- Sc$_{4}$IrPd$_{3}$ (P4/mmm): MACE-MPA-0 (machine-learned potential) B$_{0}$ 114 GPa
- L12 TiIr$_{3}$, at 2 gigapascals: DFT-HSE06 density of states N(E) averaged over approximately E$_{F}$ ± 0.2 eV 0.483 states/eV per atom, Fermi velocity averaged over the Fermi surface 5.769 10⁵ m/s
- KTaF$_{6}$ (R-3), cell parameters taken from TlTaF$_{6}$: DFT-HSE06 theoretical smallest direct gap 8.656 eV
- NaMgAs (P4/nmm): DFT-PBEsol ΔE$_{f}$ -0.62 eV per atom
- Cd$_{2}$GeSe$_{4}$ (I-42m), +0.8% biaxial strain parallel to (001): DFT-r2SCAN static dielectric constant 9.7
- MgCu$_{2}$O$_{4}$ (Pmna): DFT-PBEsol (remark: doubtful: two programs disagree under PBEsol) theoretical E$_{g}$ 0.57 eV
- Zr$_{2}$VWCo$_{2}$Si$_{4}$ (C222): mBEEF (remark: doubtful: it includes the strain energy of another functional's geometry) ΔE$_{f}$ -0.44 eV per atom
- KTl2InBr4 (P2/m): DFT-r2SCAN lowest ω$_{opt}$(Γ) (< 0 if imaginary) 17.38 1/cm, mean electronic dielectric constant ε$_{∞}$ 4.190, polarization-averaged long-wavelength refractive index 2.047
- Ba$_{2}$Cu$_{2}$O$_{3}$ (C2/m): DFT-r2SCAN average volume per atom 21.1 Å³/atom
- WAg$_{2}$Cu (Pmmm): DFT-PBEsol (remark: without LO-TO splitting) maximum zone-center phonon frequency (no LO-TO splitting) 194 1/cm
- Ba3Lu4O9 (R3): MACE-MPA-0+D3(BJ) (machine-learned potential) ΔE$_{f}$ -3.51 eV per atom
- CuV2O6 (P-1): DFT-PBEsol cell length a 3.587 Å, lattice constant b 4.967 Å, c lattice constant 6.729 Å, D$_{calc}$ 3.811 g/cm^3, nearest-neighbor distance averaged over all atoms 1.731 Å; vs measured: a = 9.168, b = 3.543, c = 6.478 Å (triclinic, crystal structure determination, on the paper's own axes)
- TaNb5N3 (Cm): DFT-r2SCAN ΔE$_{f}$ -1.05 eV per atom
- ZrTiNi$_{6}$ (Cmmm): DFT-PBEsol density of states N(E) averaged over approximately E$_{F}$ ± 0.2 eV 0.773 states/eV per atom
- Ta3NbRu4 (Imm2): SCAN (remark: doubtful: it includes the strain energy of another functional's geometry) ΔE$_{f}$ -0.35 eV per atom
- InAl$_{4}$NAs$_{4}$ (R3m): LAK theoretical smallest direct gap 0.403 eV
- Cs$_{2}$NaGaBr$_{6}$ (Fm-3m): TM average volume per atom 31.7 Å³/atom
- SnGeO$_{2}$ (P2$_{1}$): SCAN0 theoretical E$_{g}$ 3.62 eV
- Ag2ZnSiS2Te2 (C2): r2SCAN+SOC ΔE$_{f}$ -0.38 eV per atom
- TiPtSi (F-43m): DFT-r2SCAN isotropic Poisson ratio (VRH) 0.312, longitudinal acoustic velocity (polycrystalline average) 5.648 km s⁻¹, transverse sound velocity v$_{t}$ of the polycrystalline aggregate 2.954 km s⁻¹, Debye temperature from elastic constants 383.6 K
- CsMgAgSe$_{2}$ (Cmme): DFT-PBEsol average volume per atom 29.1 Å³/atom
- MgPd$_{5}$Se (P4/mmm), cell parameters taken from MgPd$_{5}$Te: DFT-HSE06 theoretical E$_{g}$ 0.00 eV
- MgCd$_{2}$S$_{2}$Se (I-4m2), +2.4% biaxial strain parallel to (001): DFT-PBEsol lowest ω$_{opt}$(Γ) (< 0 if imaginary) 45.57 1/cm, average lattice thermal conductivity at room temperature 6.911 W m⁻¹ K⁻¹, in-plane (⊥ c) lattice thermal conductivity at room temperature 7.776 W m⁻¹ K⁻¹, κ$_{l}$,avg (300 K, no isotope scattering) 7.075 W m⁻¹ K⁻¹
- InAl3N2P2 (Cm): DFT-PBEsol lowest ω$_{opt}$(Γ) (< 0 if imaginary) 49.32 1/cm